Simulation summary

- K3 Nb1 S4 (I-43m): PET-OMAD-S (machine-learned potential) volume per atom 28 Å^3/atom
- H1 I2 K1 (I4/mcm): r2SCAN+D3(BJ) hole effective mass (harmonic mean over directions) 0.766 m0
- rock-salt gallium mononitride: PBEsol+D3(BJ) (remark: without LO-TO splitting) highest phonon wavenumber at q = 0 (without LO–TO splitting) 267 cm^-1; vs measured: GaN (F-43m): highest zone-centre phonon 552 cm⁻¹
- Ba2 Cd1 F2 Te2 (P-4m2): PBE0 calculated VBM–CBM gap 3.2 eV